Q: What does r2SCAN meta-GGA give for Co2NiGe (Fm-3m) (remark: doubtful)?
A: The volume is 11.3 Å³/atom.

Task: estimate the r2SCAN meta-GGA result for Ti5Ge3 (P6_3/mcm) ([1-100] axis strained uniaxially by -1%).
Answer: density of states within about 0.4 eV of the Fermi level 0.645 states/eV per atom

Task: estimate the r2SCAN meta-GGA result for ordered Bi2Se0.75Te0.25 (P3m1) (remark: doubtful: it includes the strain energy of another functional's geometry).
Answer: formation energy -0.15 eV/atom

Task: estimate the DFT (PBEsol) result for CuFeSe2 (copper iron selenide) (R-3m) (starting from the C2/m structure).
Answer: volume 15.8 Å³/atom
When CuFeSe2 (P-42c) is measured, the volume is 21.12 Å³/atom (diffraction).